- TaC (space group Cmcm): TM density of electronic states g(E) within roughly 0.2 eV on either side of the Fermi level 0.269 states/eV per atom, average Fermi velocity 7.236 10⁵ m/s
- VPd2Au (space group Cmcm): r2SCAN meta-GGA (remark: not the ground state) formation enthalpy -0.22 eV atom⁻¹
- Cd2SiO4 (space group I4/mmm), on the lattice of Ca2SiO4: HSE06 hybrid DFT calculated band-gap energy 2.28 eV
- As2SO2 (space group C2): GLLB-SC reciprocal of the direction-averaged inverse hole effective mass 1.200 m_0
- PuSb (space group Fm-3m): HSE06 hybrid DFT density of electronic states g(E) within roughly 0.2 eV on either side of the Fermi level 1.365 states/eV per atom, spin polarization near the Fermi level 88.57 %, largest on-site spin moment 4.998 μB [measured: ordered moment 0.75 μB (for Pu, at a low temperature, by neutron diffraction, on a single crystal)]
- Cs2CeCl6 (space group Fm-3m): r2SCAN meta-GGA formation enthalpy -2.36 eV atom⁻¹ [measured: Cs2CeCl6 (phase not stated): formation enthalpy -1974.1 kJ/mol (298 K)]
- D03 Fe3Al, -0.75% [110] uniaxial strain: DFT-LDA total magnetic moment per atom 1.26 μ_B/atom [measured: unstrained Fe3Al (Fm-3m): saturation moment per atom 1.3 μB]
- Zr2NbSb (space group P4/mmm): SOGGA average volume per atom 20.3 A^3/atom
- SiSb4Te7 (space group P-3m1), under biaxial strain of -1.2% in the (0001) plane: r2SCAN+rVV10 a-axis lattice constant 4.200 Å, c-axis lattice parameter 24.40 Å, volumetric mass density 6.274 g/cm³, mean nearest-neighbour (NN) spacing 2.979 Å, distance from tellurium to the closest atom in its first coordination shell 2.907 Å, maximum first-shell Te–neighbour separation r_max 3.175 Å
- Rb2SiH5F (space group I4mm): PET-MAD-S 1.6 (machine-learned potential) formation enthalpy -0.75 eV atom⁻¹
- Pb2O3 (space group P2_1/c): DFT (PBEsol) formation enthalpy -1.05 eV atom⁻¹ [measured: formation enthalpy -491.7 kJ/mol (298 K)]
- LaHfNO2 (space group Pmma), under 2.5 GPa: DFT (PBEsol) conduction-band effective mass 0.51 m_0
- Na3TeF (space group Pm-3m): DSH calculated band-gap energy 3.92 eV
- ordered LaAs0.8Sb0.2 (space group I4/mmm), under biaxial strain of -0.75% in the (001) plane: r2SCAN meta-GGA density of electronic states g(E) within roughly 0.2 eV on either side of the Fermi level 0.053 states/eV per atom, strain energy 1.868 meV/atom, half-trace of the in-plane stress tensor (compression negative) -1.290 GPa
- CoSe (space group P4_2/mmc): r2SCAN meta-GGA volumetric mass density 6.652 g/cm³, mean nearest-neighbour (NN) spacing 2.301 Å, a-axis lattice constant 3.250 Å, c-axis lattice parameter 6.518 Å, average distance from the Se site to its 4 nearest neighbors 2.301 Å [measured: CoSe (hexagonal, P63/mmc): density 7.65 g/cm³ (298 K)]
- In3Ga2AlP6 (space group Pm): r2SCAN meta-GGA reciprocal of the direction-averaged inverse hole effective mass 0.255 m_0
- LuN2 (space group Fm-3m), on the lattice of NpN2: DFT (PBEsol) (remark: doubtful) elastic tensor component C11 -16.41 GPa
- RuNi6Pd2 (space group Immm): DFT (PBEsol) (remark: doubtful) total magnetic moment per atom 0.56 μ_B/atom
- Mn2Ti2CSi2 (space group I4/mmm), cell parameters taken from Mn2Zr2CSi2: PBEsol+SOC total magnetic moment per atom 0.34 μ_B/atom
- Zn2TlAlCl4 (space group Cm): optB86b-vdW (remark: doubtful: it includes the strain energy of another functional's geometry) formation enthalpy -0.97 eV atom⁻¹
- Na3TaF8 (space group C2/c): r2SCAN meta-GGA (remark: doubtful) conduction-band effective mass 7.52 m_0
- Re2MoSe4Te2 (space group P3m1): OFR2 density of electronic states g(E) within roughly 0.2 eV on either side of the Fermi level 0.514 states/eV per atom
- ordered Si0.5Sn0.5 (space group P-3m1), -2% [11-20] uniaxial strain: CHGNet 0.3.0 (machine-learned potential) average volume per atom 27.5 A^3/atom
- NiCuGaAl (space group F-43m): DFT-LDA calculated band-gap energy 0.00 eV
- Ge5Si4C (space group Imm2): DFT (PBEsol) formation enthalpy 0.23 eV atom⁻¹
- BaSr3O8 (space group Fmmm): GW (G0W0@r2SCAN) calculated Eg^dir 5.033 eV
- pyrochlore Lu2Pt2O7, under biaxial strain of -2.4% in the (111) plane: DFT (PBEsol) reciprocal of the direction-averaged inverse hole effective mass 1.344 m_0, 50th-percentile optical transition energy 5.601 eV, strain energy 17.30 meV/atom, half-trace of the in-plane stress tensor (compression negative) -9.886 GPa
- Ta5Nb3 (space group P4/mmm): SevenNet-l3i5 (machine-learned potential) elastic tensor component C44 7.57 GPa, Hill-averaged Poisson ratio 0.462, polycrystalline longitudinal elastic wave velocity vl 3.964 km s⁻¹, transverse wave speed cT in a polycrystalline solid 1.059 km s⁻¹, ΘD (elastic) 136.5 K
- CoPtNi2Si4 (space group Amm2), Amm2-ordered, unlike-pair fraction 60%: SevenNet-0 (machine-learned potential) (remark: doubtful: it relaxed to a cell whose proportions differ from the given one's by over 8%) highest Γ-point phonon frequency of the simulation cell 385.5 cm-1
- F (space group Fmmm), under 2 GPa: r2SCAN+D3(BJ) average volume per atom 11.9 A^3/atom
- ordered MoS1.5Te0.5, sheet: r2SCAN meta-GGA conduction-band effective mass 0.54 m_0
- SiO2 (space group P212121), +1% biaxial strain in the (010) plane: r2SCAN meta-GGA conduction-band effective mass 0.54 m_0 [measured: SiO2 (amorphous): electron mass 0.5 m_e (film, tunnelling effective mass, thermally grown thin oxide, Fowler-Nordheim tunnelling)]